How well do first-principles methods describe K2Be3Mn2F12 (P213)?

### Volume
| source | value | notes |
|---|---|---|
| r2SCAN+U | 13.64 Å³/atom | calculated |
| experiment | 13.46 Å³/atom | 293 K, diffraction |